Simulation summary

Compound; Space group; Case; Theory; Average volume per atom [Å³ per atom]; experiment
tetragonal Li4CsCl5; P-4m2, tetragonal; -; r2SCAN+rVV10; 22.8; -
orthorhombic ReW3B2; Fmm2, orthorhombic; no spin; DFT-r2SCAN; 12.1; -
rhombohedral PbSe; R3c, rhombohedral; -; r2SCAN+rVV10; 31.5; PbSe (Fm-3m): volume = 28.71 Å³/atom (diffraction)
inverse spinel Co2SnO4; Imma; -; DFT-r2SCAN; 11.5; -
CuAl2Si4O12; C2; -; DFT-r2SCAN; 21.6; -
cubic AlP; -; -; r2SCAN+rVV10; 20.5; -
orthorhombic BaI2O6; Fdd2, orthorhombic; -; DFT-PBE; 20.2; -
orthorhombic SrO2H2; Imm2, orthorhombic; -; r2SCAN+rVV10; 11.2; -
hexagonal EuCl3; -; -; DFT-r2SCAN; 25.2; -
trigonal PtRbCsC2; P-3m1, trigonal; -; r2SCAN+rVV10; 27.1; -
tetragonal VLiNa2O4; I-4, tetragonal; -; DFT-r2SCAN; 12.9; -
monoclinic Hf5Fe2O13; Cm, monoclinic; -; DFT-PBE; 13.8; -
tetragonal PuNaK2F8; I4/mmm, tetragonal; -; DFT-r2SCAN; 15.5; -
monoclinic TaS2Cl2; C2/m, monoclinic; -; r2SCAN+rVV10; 21.5; -
trigonal AlWSi; P3_212, trigonal; -; DFT-r2SCAN; 14.2; -
rhombohedral CrNiBi2O6; R3, rhombohedral; -; r2SCAN+U; 12.0; -
TlPbGaF6; P3; -; DFT-PBE; 15.8; -
hexagonal K2SrO4; P6_3/mmc, hexagonal; -; DFT-r2SCAN; 15.9; -
rhombohedral BaRaTe2; R-3m, rhombohedral; -; r2SCAN+rVV10; 45.0; -
rhombohedral Ba2Tl2O3; R-3m, rhombohedral; -; r2SCAN+rVV10; 21.9; -
rhombohedral CrAlF6; R-3, rhombohedral; -; r2SCAN+U; 11.2; -
rhombohedral V2MnN3; R-3m, rhombohedral; -; DFT-PBE; 8.5; -
hexagonal FeMn4P3; P6_322, hexagonal; -; DFT-PBE; 11.1; -
monoclinic Rb2PH2; Cm, monoclinic; -; DFT-r2SCAN; 27.0; -
rhombohedral Al2Fe3Mn3C; R3m, rhombohedral; -; DFT-r2SCAN; 11.9; -
triclinic PbO3H3; P1, triclinic; -; DFT-r2SCAN; 10.3; -
ilmenite-type MgNaCl3; -; -; r2SCAN+rVV10; 22.3; -
cubic Rh6TaDy; Fm-3m, cubic; -; DFT-r2SCAN; 15.1; -
monoclinic EuB2O3F2; P2_1/c, monoclinic; -; DFT-r2SCAN; 9.9; -
tetragonal Ga4RhCoSc; P4/mmm, tetragonal; -; DFT-r2SCAN; 15.1; -
La2Be2MnO7; P21212; -; r2SCAN+U; 12.2; -
orthorhombic SiH2F2; Fmm2, orthorhombic; -; optB86b-vdW; 13.4; -